- CdZn3SSe3 (space group R3m), -1% uniaxial strain along [1-100]: revTPSS CBM effective mass 0.11 m₀
- silver antimony selenide (space group P3m1), at 6 GPa: PET-OMat-S+D3(BJ) (machine-learned potential) mean atomic volume 26 Å³/atom
- Ni (space group Fm-3m): GGA-PBEsol elastic stiffness constant C44 152.8 GPa, largest local spin magnetic moment μ_spin 0.679 Bohr magnetons, polycrystalline transverse sound velocity 3.441 km/s, Debye characteristic temperature from elastic data 523.8 K [experiment: C44 = 118 GPa (fcc, single crystal, 298 K), ordered moment = 0.62 μB (for Ni, neutron scattering), transverse speed of sound = 3 km/s (polycrystal, 295 K), Debye temperature = 390 K (bulk value)]
- GaAl3AsSb3 (space group Cm), -2% biaxial strain in the (100) plane: HSE06@PBE calculated minimum direct energy gap 1.214 eV
- Hf2NbO8V (space group Cmm2): LDA density of electronic states g(E) within roughly 0.4 eV on either side of the Fermi level 0.340 states/eV per atom, spin polarization near EF 89.48 %, largest local spin magnetic moment μ_spin 1.562 Bohr magnetons
- GeSiO4 (space group P-3m1), at 2 GPa: GGA-PBE (remark: doubtful) cell length c 9.022 angstrom, nearest-neighbor distance averaged over all atoms 1.664 angstrom
- α-manganese dioxide, spins ferromagnetic: r²SCAN mean atomic volume 11 Å³/atom [experiment: MnO2 (I4/m): volume = 11.43 Å³/atom (diffraction)]
- ordered HfS0.5Se1.5 (space group P-3m1): revPBE calculated electronic band gap 0.3 eV [experiment: HfS0.5Se1.5 (alloy, P-3m1): band gap = 1.35 eV (300 K, optical absorption edge)]
- AlAs3Ga2 (space group Imm2), -0.8% uniaxial strain along [010]: PBEsol+D3(BJ) energy relative to the unstrained structure 0.511 meV per atom, uniaxial stress (tension positive) -0.918 GPa
- YGaAlN3 (space group Cm), +3% uniaxial strain along [100], other dimensions held: GGA-PBE (remark: doubtful) hole eff. mass (directional harmonic avg.) 1.337 m₀
- Cd4O8SiSn (space group F-43m): PBE+D3 mean atomic volume 13 Å³/atom
- C3GeSi4 (space group Pm): r2SCAN+D3(BJ)-ATM density of electronic states g(E) within roughly 0.2 eV on either side of the Fermi level 0.111 states/eV per atom
- Ca3O9Sn2Zr (space group Cmmm): GGA-PBEsol CBM effective mass 0.31 m₀
- F6LiNa5 (space group P-3m1): PW91 mean atomic volume 12 Å³/atom
- trizinc diantimonide (space group Pn-3m): PET-OMat-S (machine-learned potential) mean atomic volume 26 Å³/atom
- MgGeN2 (space group R3m), +0.75% biaxial strain in the (0001) plane: r²SCAN softest optical mode frequency at q = 0 (negative if unstable) 157.7 cm⁻¹
- CoNi5O8 (space group F-43m): PBE+U unit-cell parameter a 8.264 angstrom
- AsBaFe2P (space group I4mm), +3% biaxial strain in the (110) plane: SCAN density of electronic states g(E) within roughly 0.2 eV on either side of the Fermi level 0.564 states/eV per atom, energy relative to the unstrained structure 18.21 meV per atom, average in-plane stress (tensile positive) 5.129 GPa
- O9SnSr3Ti2 (space group P4/mmm), -2.4% uniaxial strain along [100]: rigid-ion Morse (force field) energy relative to the unstrained structure 4.947 meV per atom, uniaxial stress (tension positive) -5.410 GPa
- Ni8PtRu3 (space group C2/m): GGA-PBEsol density 11.55 g cm⁻³, nearest-neighbor distance averaged over all atoms 2.504 angstrom, unit-cell parameter a 8.742 angstrom, b lattice parameter 5.125 angstrom, cell length c 6.211 angstrom, conventional-cell β 91.05 °
- Pd (space group Fm-3m): MACE-MPA-0 (machine-learned potential) bulk modulus 141 GPa [experiment: bulk modulus = 195 GPa]
- Nb3O8W (space group P2/m), -1% uniaxial strain along [010]: PET-MAD-S 1.6 (machine-learned potential) mean atomic volume 12 Å³/atom
- MnP-type nickel monosilicide (space group Pnma), -1.2% uniaxial strain along [001]: CHGNet 0.3.0 (machine-learned potential) energy relative to the unstrained structure 0.240 meV per atom, uniaxial stress (tension positive) -0.489 GPa
- cubic BaTiO3 (space group Pm-3m), -3.6% uniaxial strain along [110]: AM05 (remark: doubtful) hole eff. mass (directional harmonic avg.) 1.121 m₀
- As2HoNi (space group P4/nmm): GGA-PBE E_form -0.9 eV atom⁻¹
- Ge2InSbTe5 (space group P3m1): r2SCAN+rVV10 density of electronic states g(E) within roughly 0.4 eV on either side of the Fermi level 0.284 states/eV per atom
- Mg3CTe (space group Pm-3m): r²SCAN mean atomic volume 18 Å³/atom
- Ge7Ni7PtSi (space group Cm), +1.6% biaxial strain in the (001) plane: SevenNet-0 (machine-learned potential) mean atomic volume 14 Å³/atom
- AlNaO8V3 (space group Cm): r²SCAN magnetic moment per atom 0.2 μB/atom
- Co8Ta3Ti (space group P3m1), -0.75% uniaxial strain along [0001]: EAM (force field) mean atomic volume 13 Å³/atom
- rutile tin dioxide (space group P42/mnm): r²SCAN (remark: without LO-TO splitting) top zone-centre optical mode 765 cm⁻¹ [experiment: highest zone-centre phonon = 776 cm⁻¹ (rutile, single crystal, B2g, Raman)]
- hexagonal-diamond germanium: GFN1-xTB (tight binding) mean atomic volume 24 Å³/atom [experiment: Ge (Fd-3m): volume = 22.64 Å³/atom (298 K, diffraction)]